Computed values

According to r2SCAN+D4, antifluorite K₂Se (space group Fm3̄m, No. 225) has a lattice parameter a of 7.657 Å. Measurements on K2Se (Fm-3m) find a = 7.676 Å (antifluorite).

According to G0W0 and the Bethe-Salpeter equation, for the lowest exciton, which may be dark or indirect, monoclinic LaSbS₂Br₂ (space group P2₁/c, No. 14) (on the r2SCAN+rVV10 structure) has a theoretical optical band gap of 3.12 eV.

At the HSE06+D3 level, hcp Zn shows a lattice parameter a of 2.595 Å and a c of 4.879 Å. When it is measured, a = 2.665, c = 4.947 Å (293 K).

At the LDA level, scheelite-type ZrGeO₄ shows a lattice parameter a of 4.830 Å and a c of 10.427 Å. Experiment gives it a = 4.871, c = 10.57 Å (scheelite).

According to B3LYP, α-SrAl₂O₄ has a volume of 14 A^3/atom. Measurements on it find a volume of 13.71 Å³/atom (diffraction).

At the r²SCAN level, monoclinic Pb₇O₄(BO₃)Br₃ (space group C2/c, No. 15) shows a cohesive energy per atom of 4.21 eV/atom.

At the rev-vdW-DF2 level, orthorhombic IrS₂ (iridium sulfide) (space group Pnma, No. 62) shows a lattice parameter a of 19.933 Å, a b-axis length of 3.593 Å and a c of 5.656 Å. Experiment gives it a = 19.791, b = 3.567, c = 5.624 Å (diffraction, on the paper's own axes).

At the revTPSS level, MnNi (space group P4/mmm) shows a volume of 11 A^3/atom. Experiment gives it a volume of 11.89 Å³/atom (diffraction).